| compound | space group | system | theory | atomic volume [A^3/atom] | experimental value |
|---|---|---|---|---|---|
| Ca2Cd2ZrSi3O12 | No. 142 | - | DFT (r2SCAN) | 11.6 | - |
| RbCu10MnSb4S12Cl | No. 42 | - | hybrid DFT (HSE06) | 21.2 | - |
| Li2Cu2HgZnSnSiS8 | P2 | - | DFT (r2SCAN) | 20.4 | - |
| CrWO6 | No. 14 | - | r2SCAN+rVV10 | 13.2 | - |
| Mg3BiN | Pm-3m | - | DFT (r2SCAN) | 17.0 | - |
| Pt3AgB | P-62m | - | DFT-LDA | 13.7 | - |
| Y4C3 | No. 220 | - | DFT (r2SCAN) | 17.5 | - |
| corundum-type dititanium trioxide | No. 167 | - | hybrid DFT (HSE06) | 10.5 | volume = 10.53 Å³/atom (diffraction) |
| UNF3 | No. 19 | NM calculation | r2SCAN+rVV10 | 13.1 | - |
| sodium wolframate (Na2WO4) | No. 227 | - | DFT (r2SCAN) | 13.4 | volume = 13.59 Å³/atom (298 K, diffraction) |
| cubic perovskite RbMgF3 | Pm-3m | - | DFT (r2SCAN) | 13.4 | - |
| Re4C2N | P63/mmc | - | DFT (r2SCAN) | 10.7 | - |
| Cs2Ba3Ag3Au15 | No. 160 | - | r2SCAN+rVV10 | 24.6 | - |
| OsAs2Se | P1 | - | DFT (r2SCAN) | 19.7 | - |
| Mn3Co2As5 | No. 194 | - | DFT (r2SCAN) | 15.9 | - |
| La4AcNi2Pd2In | No. 47 | - | DFT (r2SCAN) | 26.6 | - |
| iridium (Ir) | - | - | DFT (PBEsol) | 14.1 | volume = 14.15 Å³/atom (diffraction) |
| Zr4CuAl7 | R-3m | - | DFT (r2SCAN) | 17.2 | - |
| CaCN2 | R-3m | - | r2SCAN+rVV10 | 14.3 | volume = 14.54 Å³/atom (diffraction) |
| RbMgAlS3 | C2221 | - | r2SCAN+rVV10 | 26.3 | - |
| bismuth tin oxide (Bi2Sn2O7) | No. 92 | - | r2SCAN+rVV10 | 13.7 | - |
| cubic perovskite SrNbO3 | No. 221 | - | DFT (r2SCAN) | 13.2 | SrNbO3 (Pnma): volume = 13.07 Å³/atom (diffraction) |
| Ni18Co5O24 | P-3m1 | - | r2SCAN+U | 9.3 | - |
| KNa7Pt8As8S16 | No. 1 | - | r2SCAN+rVV10 | 21.8 | - |
| Nd2WO6 | I41/acd | - | DFT (r2SCAN) | 14.3 | Nd2WO6 (C2/c): volume = 13.86 Å³/atom (diffraction) |
| Ti7V2Sn2C8 | No. 164 | - | DFT (r2SCAN) | 11.6 | - |
| BaMoS4 | No. 88 | - | vdW-DF3-opt2 | 27.6 | - |
| dipotassium monosulfide (K2S) | No. 62 | - | r2SCAN+rVV10 | 29.8 | K2S (Fm-3m): volume = 33.65 Å³/atom (diffraction) |
| MgPtO2(OH)2 | No. 15 | - | DFT (r2SCAN) | 9.6 | - |
| RbV3W6Si18N36 | No. 187 | - | DFT (r2SCAN) | 12.7 | - |
| Nb3Co3AlSnSb | No. 8 | - | DFT (r2SCAN) | 16.8 | - |
| Hf2Sn4Ta2O13 | P1 | - | DFT (r2SCAN) | 14.7 | - |